Q: What does r²SCAN+U give for Co1 O3 Pr1 (space group R-3c)?
A: The average volume per atom is 11 Å³ per atom.
As measured, Co1 O3 Pr1 (Pm-3m) has a volume of 10.80 Å³/atom (diffraction).

Q: What does r²SCAN+rVV10 give for Fe1 In2 S1 Se3 (space group P21/m)?
A: The average volume per atom is 25 Å³ per atom.

Task: estimate the r2SCAN result for ordered In0.5Al0.5SiS3 (space group I4/mcm).
Answer: average volume per atom 27 Å³ per atom

Q: What does r²SCAN+U give for Cu9 F60 Ta10 (space group P-1)?
A: The average volume per atom is 14 Å³ per atom.

Task: estimate the r2SCAN result for F1 Fe3 O4 (space group Cmcm).
Answer: average volume per atom 12 Å³ per atom

Q: What does r2SCAN give for Ba1 F8 W1 (space group Pmmn)?
A: The average volume per atom is 13 Å³ per atom.

Task: estimate the r2SCAN result for Al3B (space group R-3m).
Answer: average volume per atom 13 Å³ per atom

Task: estimate the r²SCAN+rVV10 result for C1 N3 Ta1 (space group P42/m).
Answer: average volume per atom 14 Å³ per atom

Q: What does r²SCAN+U give for Mn3AlO6 (space group Ia-3)?
A: The average volume per atom is 10 Å³ per atom.

Q: What does r2SCAN give for Fe3 In1 Rh4 (space group I4/mmm)?
A: The average volume per atom is 14 Å³ per atom.

Task: estimate the r²SCAN+rVV10 result for PtSi2As4 (space group C2/m).
Answer: average volume per atom 21 Å³ per atom

Task: estimate the r2SCAN result for Ba1 N4 Ti2 Zn1 (space group P213).
Answer: average volume per atom 15 Å³ per atom